Computed values

Measurements on LaRu4P12 (Im-3) find a bulk modulus of 172 GPa (powder, high-pressure synchrotron XRD). At the DFT-r2SCAN level, skutterudite LaRu4P12 shows a bulk modulus of 173 GPa.
At the rev-vdW-DF2 level, HoPt3 (Pm-3m) shows a formation energy of -1.08 eV per atom.
According to DFT (LDA), ThOS (P4/nmm) has a formation energy of -3.30 eV per atom.
At the r2SCAN+D3 level, skutterudite CeFe4P12 shows a volume of 13.5 Å³ per atom.
In the lab, CeO2 (Fm-3m) shows a C44 of 60 GPa (Brillouin scattering). According to LAK, ceria (CeO2) (Fm-3m) has an elastic constant C33 of 347 GPa, an elastic constant C44 of 43.9 GPa and an elastic constant C66 of 43.9 GPa.
In the lab, SrClF (P4/nmm) shows a C11 of 93.8 GPa (ultrasonic and Brillouin scattering) and a C12 of 29.6 GPa (ultrasonic and Brillouin scattering). At the r2SCAN0 level, matlockite-type SrClF (P4/nmm) shows an isotropic shear modulus of 28.5 GPa, an isotropic Young's modulus of 73.0 GPa, an isotropic Poisson's ratio of 0.281, an elastic constant C11 of 97.7 GPa, an elastic constant C12 of 28.9 GPa and an elastic constant C13 of 42.6 GPa.
When Pb2(VO)3(SeO3)5 (Pnma) is measured, the volume is 14.74 Å³/atom (293 K, diffraction). At the DFT-PBEsol level, Pb2(VO)3(SeO3)5 (Pnma) shows a volume of 14.4 Å³ per atom.
As measured, CdSb (Pbca) has a volume of 28.46 Å³/atom (diffraction). At the DFT-PBE level, CdSb (Pbca) shows a volume of 30.3 Å³ per atom.
At the r2SCAN0 level, A15 Ti3Ir (Pm-3n) shows a spin moment of Ti of 0.31 μB.
In experiments on Cd (P63/mmc), the volume is 21.59 Å³/atom (diffraction). At the optB86b-vdW level, hcp Cd (P63/mmc) shows a volume of 21.6 Å³ per atom.
According to revPBE, SrIn2As2 (P6_3/mmc) has a volume of 30.2 Å³ per atom.
Measurements on Th2S3 (Pnma) find a formation enthalpy of -262 kcal/mol (298 K). According to rVV10, thorium sesquisulfide (Th2S3) (Pnma) has a formation energy of -2.04 eV per atom.